First-principles data

Formula & Symmetry & Case & Theory & Remark & Highest optical phonon frequency at Γ [cm-1] & experiment \\
\hline
Pb6S5Se & P-3m1 & - & MACE-MPA-0 (machine-learned potential) & without LO-TO splitting & 260 & - \\
Ta$_{3}$Nb$_{2}$N$_{5}$ & Amm2, no. 38 & - & PET-OMAD-S (machine-learned potential) & without LO-TO splitting & 562 & - \\
CoNiGeSi & Pm, no. 6 & - & PET-OMat-S (machine-learned potential) & without LO-TO splitting & 388 & - \\
WTa$_{3}$Si$_{4}$ & Pmm2, no. 25 & - & PET-MAD-S 1.6 (machine-learned potential) & doubtful: it relaxed to a cell whose proportions differ from the given one's by over 8%; without LO-TO splitting & 405 & - \\
Au$_{2}$ZnSiS$_{4}$ & I$\bar{4}$2m, no. 121 & - & PET-MAD-S 1.6 (machine-learned potential) & without LO-TO splitting & 483 & - \\
2H-WSe2 & P63/mmc & -1.5% biaxial strain in the (0001) plane & PBE+D3(BJ) & without LO-TO splitting & 309 & unstrained WSe2 (P63/mmc): highest zone-centre phonon = 310 cm⁻¹ (resonant Raman scattering) \\
RuSi$_{2}$ & Fm$\bar{3}$m, no. 225 & keeping the NiSi$_{2}$ lattice & PBE & without LO-TO splitting & 346 & - \\
sinoite (disilicon dinitride oxide) & - & - & r2SCAN & without LO-TO splitting & 1081 & - \\
MgSnSeTe & R3m, no. 160 & - & PET-OMat-S (machine-learned potential) & without LO-TO splitting & 217 & - \\
Cd$_{2}$MgSSe$_{2}$ & I$\bar{4}$m2, no. 119 & - & r2SCAN & without LO-TO splitting & 310 & - \\
In$_{2}$GaAs$_{3}$ & I$\bar{4}$m2, no. 119 & - & r2SCAN & without LO-TO splitting & 242 & - \\
CdSiN$_{2}$ & R3m, no. 160 & - & PBEsol & without LO-TO splitting & 1061 & - \\
Sn3Se2Te & P-3m1 & -1.5% biaxial strain in the (0001) plane & PBEsol & without LO-TO splitting & 155 & - \\
Al$_{3}$AgSn & Cm, no. 8 & - & PET-OMat-S (machine-learned potential) & without LO-TO splitting & 312 & - \\
Co$_{2}$Ni$_{2}$GeSi & P$\bar{6}$m2, no. 187 & - & MACE-MPA-0 (machine-learned potential) & without LO-TO splitting & 349 & - \\
Li3OBr & Pm-3m & on the lattice of Li3OCl & SevenNet-0 (machine-learned potential) & without LO-TO splitting & 543 & - \\
Ni$_{4}$AgCuSn$_{2}$ & R$\bar{3}$m, no. 166 & - & PET-OMat-S (machine-learned potential) & without LO-TO splitting & 216 & - \\
NbMoSe$_{3}$S & P3m1, no. 156 & - & GFN1-xTB (tight binding) & without LO-TO splitting & 350 & - \\
SbOBr$_{3}$ & C2/m, no. 12 & - & r2SCAN+D3(BJ) & without LO-TO splitting & 766 & - \\
WNi & P4/mmm, no. 123 & ε$_{biax}$ = -3.6% in the (001) plane, all other strains zero & PET-OMat-S (machine-learned potential) & without LO-TO splitting & 261 & - \\
Pb2HfZrO6 & Fm-3m & - & SevenNet-l3i5 (machine-learned potential) & without LO-TO splitting & 808 & - \\
CuAu-ordered GaAlAs2 & P-4m2 & - & PBE & without LO-TO splitting & 358 & - \\
HfSTe & - & sheet, ε$_{biax}$ = +1.5% in plane & PBEsol & without LO-TO splitting & 297 & - \\
zincblende cadmium telluride & F$\bar{4}$3m, no. 216 & uniaxial strain ε = -0.5% along [001] & Stillinger-Weber (force field) & without LO-TO splitting & 170 & unstrained CdTe (F-43m): highest zone-centre phonon = 141 cm⁻¹ (Raman scattering) \\
orthorhombic tridymite (SiO2) & C2221 & - & PBE & without LO-TO splitting & 1206 & SiO2 (P42/mnm): highest zone-centre phonon = 966.2 cm⁻¹ (Raman) \\
Ga$_{2}$AlAs$_{2}$Sb & I$\bar{4}$m2, no. 119 & biaxial ε$_{∥}$ = -0.5%, (001) plane & PET-MAD-S 1.6 (machine-learned potential) & without LO-TO splitting & 363 & - \\
vanadium disulfide & P$\bar{3}$m1, no. 164 & - & PBE+D3(BJ) & without LO-TO splitting & 451 & highest zone-centre phonon = 390 cm⁻¹ (powder, 5 K, far-infrared absorption in a CsI pellet) \\
titanium disulfide & P$\bar{3}$m1, no. 164 & biaxial ε$_{∥}$ = +1.5%, (0001) plane & LDA & without LO-TO splitting & 379 & - \\
CuAu-ordered Ga$_{2}$PAs & - & biaxial ε$_{∥}$ = -1%, (001) plane & SevenNet-0 (machine-learned potential) & without LO-TO splitting & 320 & - \\
Sb2AlAs3 & P3m1 & - & LDA & without LO-TO splitting & 379 & - \\
HfS2 & - & sheet, +3% biaxial strain in its plane & MS2 & without LO-TO splitting & 312 & - \\
HfSi$_{2}$O$_{6}$ & C2/c, no. 15 & - & MACE-MPA-0 (machine-learned potential) & without LO-TO splitting & 1045 & - \\